germanium monoselenide (Cmcm) | GLLB-SC | calculated smallest direct gap: 1.292 eV; vs experiment: GeSe (orthorhombic layered, Pnma): smallest direct gap 1.21 eV (300 K, photoreflectance)
AuRbSe (Cmcm) | GW (G0W0@PBE) | calculated smallest direct gap: 3.140 eV
yttria (R-3c) | DFT-HSE06 | calculated smallest direct gap: 6.127 eV; vs experiment: Y2O3 (Ia-3): band gap 5.6 eV (approximate value)
MoSe4Te4W3 (Pmm2) | PBE0@PBE | calculated smallest direct gap: 1.907 eV
MgTiO3 (P4mm) | DFT (LDA) | calculated smallest direct gap: 3.141 eV; vs experiment: MgTiO3 (R-3): band gap 3.7 eV (298 K)
AlGaSe3 (Cm) | PBEsol+D3 | calculated smallest direct gap: 0.989 eV
Mg5O6Zn (P31m) | HSE06@PBE | calculated smallest direct gap: 4.725 eV
CsAuO (Cmcm) | rSCAN | calculated smallest direct gap: 1.806 eV
Hf2IrO8Ta (Cmm2) | DFT-r2SCAN | calculated smallest direct gap: 1.300 eV
AlGaN2 (P3m1) | GW (G0W0@PBE) | calculated smallest direct gap: 4.307 eV
Si5Sn (Imm2) | GW (G0W0@PBE) | calculated smallest direct gap: 1.076 eV
scandium oxysulfide (P6_3/mmc) | HSEsol | calculated smallest direct gap: 3.721 eV
MgCd2PAs (P3m1) | DFT-HSE06 (remark: doubtful: the step to a band edge, which was taken from another method's bands, may not hold here) | calculated smallest direct gap: 0.976 eV
ordered W0.5Mo0.5Se2, ultrathin sheet | RPBE | calculated smallest direct gap: 1.402 eV
MoSe2Te2W (Imm2) | PBE+D3(BJ) | calculated smallest direct gap: 0.915 eV
LaSbAl2O6 (R3) | DFT-PBEsol | calculated smallest direct gap: 3.093 eV
ordered Hf0.75Ti0.25O2 (I-42m) | DFT-r2SCAN | calculated smallest direct gap: 3.975 eV
N5Sc4Y (C2/m), +1% biaxial strain in the (001) plane | PBE0 | calculated smallest direct gap: 2.532 eV
1T-platinum(IV) sulfide | DFT-HSE06 | calculated smallest direct gap: 1.623 eV
Al5N6Sc (P3m1), on the lattice of GaAl5N6 | DFT (LDA) | calculated smallest direct gap: 3.184 eV
ordered MoS1.5Se0.5 (P3m1) | HSE06@PBE | calculated smallest direct gap: 1.881 eV
Ba4Hf3ZrO10S2 (P4mm), -1% biaxial strain in the (001) plane | HSE06@PBE | calculated smallest direct gap: 3.695 eV
silver(I) chloride (F-43m), +2% uniaxial strain along [110] | HSE06@PBE | calculated smallest direct gap: 2.712 eV; vs experiment: unstrained AgCl (Fm-3m): smallest direct gap 5.15 eV
aluminium chloride, ultrathin sheet, +2% biaxial strain in its plane | HSE06@PBE | calculated smallest direct gap: 6.879 eV
BInN2 (R-3m) | HSE06@PBE | calculated smallest direct gap: 1.646 eV
B1 strontium sulphide | PBE0 | calculated smallest direct gap: 5.239 eV; vs experiment: smallest direct gap 4.83 eV (NaCl type, single crystal, 2 K, direct gap at X point)
HfZrO4 (Pmmn), -2% biaxial strain in the (001) plane | HSE06@PBE | calculated smallest direct gap: 6.435 eV
lanthanum lutetium oxide (P2_1/m) | mBJ | calculated smallest direct gap: 4.764 eV; vs experiment: LaLuO3 (perovskite, Pnma): optical gap 5.6 eV
HfO6Zr2 (I4/mmm) | DFT-PBEsol | calculated smallest direct gap: 3.612 eV
sulvanite-type copper tantalum sulfide | DFT-HSE06 | calculated smallest direct gap: 3.460 eV
3R-MoS2 (R3m) | GFN1-xTB (tight binding) (remark: doubtful: it relaxed to a cell whose proportions differ from the given one's by over 8%) | calculated smallest direct gap: 1.379 eV
Al2GeO7Si (Cm) | DFT-HSE06 | calculated smallest direct gap: 5.359 eV